Calculated properties

Ba3Ge7S17 (space group #1), compare: mixture; DFT-PBEsol; GGA-PBEsol atomic volume 23.59 Å^3/atom; energy of formation ΔE_f (GGA-PBEsol) -0.765 eV atom⁻¹
chromium arsenide (Cr5As3) (space group #62), compare: mixture; DFT-PBEsol; GGA-PBEsol atomic volume 12.84 Å^3/atom; energy of formation ΔE_f (GGA-PBEsol) -0.066 eV atom⁻¹; PBEsol max. site moment 1.77 μ_B
cerium magnesium fluoride (CeMgF6) (space group #225), compare: mixture; DFT-PBEsol; GGA-PBEsol atomic volume 17.83 Å^3/atom; energy of formation ΔE_f (GGA-PBEsol) -3.615 eV atom⁻¹
copper niobium oxide (CuNbO3) (space group #12), compare: unasked; DFT-PBEsol; GGA-PBEsol atomic volume 13.82 Å^3/atom; energy of formation ΔE_f (GGA-PBEsol) -1.981 eV atom⁻¹ [expt.: volume = 13.54 Å³/atom (diffraction)]
platinum tin silicide (Pt2SnSi) (space group #59), compare: mixture; DFT-PBEsol; GGA-PBEsol atomic volume 17.74 Å^3/atom; energy of formation ΔE_f (GGA-PBEsol) -0.628 eV atom⁻¹
MgZr2Ni2 (space group P4/mbm), compare: mixture; DFT-PBEsol; GGA-PBEsol atomic volume 16.71 Å^3/atom; energy of formation ΔE_f (GGA-PBEsol) -0.388 eV atom⁻¹
monoclinic Cu2SiS3 (space group Cc), compare: mixture; DFT-PBEsol; GGA-PBEsol atomic volume 17.05 Å^3/atom; energy of formation ΔE_f (GGA-PBEsol) -0.490 eV atom⁻¹
lithium platinum sulfide (Li2PtS2) (space group #71), compare: mixture; DFT-PBEsol; GGA-PBEsol atomic volume 17.81 Å^3/atom; energy of formation ΔE_f (GGA-PBEsol) -0.890 eV atom⁻¹
FeNiSi (space group P63/mmc), compare: mixture; DFT-PBEsol; GGA-PBEsol atomic volume 10.73 Å^3/atom; energy of formation ΔE_f (GGA-PBEsol) -0.455 eV atom⁻¹; PBEsol max. site moment 1.68 μ_B
NaLi2Cl3 (space group P42/mnm), compare: mixture; DFT-PBEsol; GGA-PBEsol atomic volume 23.77 Å^3/atom; energy of formation ΔE_f (GGA-PBEsol) -1.824 eV atom⁻¹
LaZnSb (space group P4/nmm), compare: mixture; DFT-PBEsol; GGA-PBEsol atomic volume 25.11 Å^3/atom; energy of formation ΔE_f (GGA-PBEsol) -0.619 eV atom⁻¹
Ir-Be compound IrBe2 (space group #63), compare: elements; DFT-PBEsol; GGA-PBEsol atomic volume 9.96 Å^3/atom; energy of formation ΔE_f (GGA-PBEsol) -0.573 eV atom⁻¹
cadmium zirconium fluoride (CdZrF6) (space group #225), compare: mixture; DFT-PBEsol; GGA-PBEsol atomic volume 18.85 Å^3/atom; energy of formation ΔE_f (GGA-PBEsol) -3.152 eV atom⁻¹
zinc beryllium nitride (ZnBe5N4) (space group #156), compare: mixture; DFT-PBEsol; GGA-PBEsol atomic volume 7.45 Å^3/atom; energy of formation ΔE_f (GGA-PBEsol) -0.904 eV atom⁻¹
Re2Hg3O8S2 (space group #166), compare: mixture; DFT-PBEsol; GGA-PBEsol atomic volume 21.88 Å^3/atom; energy of formation ΔE_f (GGA-PBEsol) -1.139 eV atom⁻¹
Os-Ti-Ga compound Os2TiGa (space group #225), compare: mixture; DFT-PBEsol; GGA-PBEsol atomic volume 14.00 Å^3/atom; energy of formation ΔE_f (GGA-PBEsol) -0.366 eV atom⁻¹